{"compound": "B3AsPSb", "space_group": "Cm", "method": "OFR2", "mean atomic volume [Å³/atom]": 14}
{"compound": "ZrTiO4", "space_group": "C2", "system": "+3% biaxial strain parallel to (001)", "method": "PET-MAD-S 1.6 (machine-learned potential)", "mean atomic volume [Å³/atom]": 13}
{"compound": "La6Sb3Se2S", "space_group": "C2/m", "method": "CHGNet 0.3.0 (machine-learned potential)", "mean atomic volume [Å³/atom]": 31}
{"compound": "SiBiTe3", "space_group": "P-31m", "method": "r2SCAN+D3(BJ)", "mean atomic volume [Å³/atom]": 34}
{"compound": "TaCo2Cu", "space_group": "Immm", "method": "PET-OMat-S (machine-learned potential)", "mean atomic volume [Å³/atom]": 12}
{"compound": "In3GaN4", "space_group": "P-43m", "method": "r²SCAN", "mean atomic volume [Å³/atom]": 14}
{"compound": "HfIn2Al", "space_group": "I-4m2", "method": "HSE", "mean atomic volume [Å³/atom]": 21}
{"compound": "Ba2CoZnO2Se2", "space_group": "P3m1", "method": "HSE", "remark": "not the ground state", "mean atomic volume [Å³/atom]": 23}
{"compound": "SrCd2F6", "space_group": "P-31m", "method": "GGA-PBEsol", "mean atomic volume [Å³/atom]": 16}
{"compound": "LaAu2Pt3", "space_group": "Cmmm", "method": "r2SCAN+SOC", "mean atomic volume [Å³/atom]": 20}
{"compound": "SrCaAl4O8", "space_group": "F-43m", "method": "r2SCAN+D3(BJ)-ATM", "mean atomic volume [Å³/atom]": 11}
{"compound": "CsRbNa2S2", "space_group": "P4mm", "method": "r²SCAN", "mean atomic volume [Å³/atom]": 29}
{"compound": "ZrWV2", "space_group": "Fm-3m", "method": "DFT-LDA", "mean atomic volume [Å³/atom]": 15}
{"compound": "CsLuCdBr6", "space_group": "P312", "method": "HSE", "mean atomic volume [Å³/atom]": 41}
{"compound": "BaSr2SiO5", "space_group": "Fmmm", "method": "r²SCAN", "mean atomic volume [Å³/atom]": 15}
{"compound": "TiSnS2Se2", "space_group": "P-3m1", "system": "at 6 gigapascals", "method": "rVV10", "mean atomic volume [Å³/atom]": 21}
{"compound": "TaNb2Mn", "space_group": "Immm", "method": "r²SCAN", "mean atomic volume [Å³/atom]": 16}
{"compound": "MgZn3STeSe2", "space_group": "Pmm2", "method": "r²SCAN", "mean atomic volume [Å³/atom]": 24}
{"compound": "SrGeAs2O8", "space_group": "C2/m", "method": "vdW-DF3-opt1", "mean atomic volume [Å³/atom]": 13}
{"compound": "Ca2Ta2O7", "space_group": "Fd-3m", "system": "at 7.5 gigapascals", "observed": "Ca2Ta2O7 (Fd-3m) at ambient pressure: volume = 12.67 Å³/atom (diffraction)", "method": "PET-OMat-S (machine-learned potential)", "mean atomic volume [Å³/atom]": 13}
{"compound": "Ta3Cr", "space_group": "P4/mmm", "system": "-1% biaxial strain parallel to (100)", "method": "MS1", "mean atomic volume [Å³/atom]": 16}
{"compound": "V2Ir3Ga", "space_group": "P4/mmm", "method": "MACE-MPA-0 (machine-learned potential)", "mean atomic volume [Å³/atom]": 14}
{"compound": "WN2", "space_group": "Fd-3m", "observed": "WN2 (R-3m): volume = 13.18 Å³/atom (diffraction)", "method": "DFT-LDA", "mean atomic volume [Å³/atom]": 25}
{"compound": "CsPdBr3", "space_group": "C2/m", "method": "r²SCAN", "mean atomic volume [Å³/atom]": 38}
{"compound": "HfAgCu", "space_group": "I4mm", "method": "AM05", "mean atomic volume [Å³/atom]": 16}
{"compound": "Ta3Nb5", "space_group": "P4/mmm", "method": "GGA-PBEsol", "mean atomic volume [Å³/atom]": 18}
{"compound": "Ag6TeSe6", "space_group": "R-3m", "method": "SevenNet-0 (machine-learned potential)", "mean atomic volume [Å³/atom]": 25}
{"compound": "SiS2", "space_group": "P4_2/nmc", "observed": "SiS2 (I-42d): volume = 21.34 Å³/atom (diffraction)", "method": "rVV10", "mean atomic volume [Å³/atom]": 21}
{"compound": "2H-SiC", "system": "-1.6% strain applied along the [1-100] axis", "observed": "unstrained SiC (P63mc): volume = 10.34 Å³/atom (diffraction)", "method": "EDIP (force field)", "mean atomic volume [Å³/atom]": 10}
{"compound": "RhNi2Zn3", "space_group": "P4/mmm", "method": "GGA-PBEsol", "mean atomic volume [Å³/atom]": 12}
{"compound": "Ir7Cd", "space_group": "Fm-3m", "method": "PET-MAD-S 1.6 (machine-learned potential)", "mean atomic volume [Å³/atom]": 15}
{"compound": "CsAgF6", "space_group": "R-3m", "system": "at 1.5 gigapascals", "method": "vdW-DF-cx", "mean atomic volume [Å³/atom]": 17}